First-principles data

With r²SCAN+D3(BJ), we obtain for ZrS3 (P21/m, #11) a calculated band gap of 1.45 eV. Measurements on it find a band gap of 2.0 eV (roughly, at an unstated temperature).